| formula | symmetry | system | functional | remark | result | experiment |
|---|---|---|---|---|---|---|
| SrLaVO4 | I4mm, tetragonal | - | r²SCAN | - | ΔEf -3.22 eV atom⁻¹ | - |
| triclinic CuWO4 | P-1, triclinic | - | BLYP | doubtful: the run may have ended in a false, metastable or unconverged electronic or spin state | mean density of states in a window of roughly ±0.4 eV centred on EF 0.441 states/eV per atom; largest atomic spin magnetic moment 0.001 μ_B | ordered moment = 0.67 μB (triclinic cuproscheelite, for Cu) |
| ecandrewsite (ZnTiO3) | - | (0001)-plane biaxial strain: +1% | mBJ | doubtful | harmonic mean of the directional hole effective masses 1.829 mₑ | - |
| 4H(a)-TaSe2 | - | - | rev-vdW-DF2 | - | mean density of states in a window of roughly ±0.4 eV centred on EF 0.679 states/eV per atom | - |